Calculated properties

At the PBEsol level, Ba2Zn2SiSn in P-6m2 shows an average volume per atom of 28.3 Å³ per atom.
At the PBEsol level, Ba2NbSnO6 in Fm-3m shows an average volume per atom of 14.7 Å³ per atom.
At the r²SCAN+D3(BJ) level, HfZr2S2Se4 in Cm shows an average volume per atom of 24.5 Å³ per atom.
According to PBEsol, In2AlPSb2 in Pm has an average volume per atom of 29.2 Å³ per atom.
According to LDA, Ge3ZnO4 in Pm has an average volume per atom of 14.0 Å³ per atom.
According to PBEsol, CuMoO4 in C2/c has an average volume per atom of 11.6 Å³ per atom. When CuMoO4 (P-1) is measured, the volume is 12.68 Å³/atom (diffraction).
At the PBEsol level, LiZrCu3Au in R3m shows an average volume per atom of 14.8 Å³ per atom.
According to HSE06, Sr2PtLi in Cm has an average volume per atom of 33.2 Å³ per atom.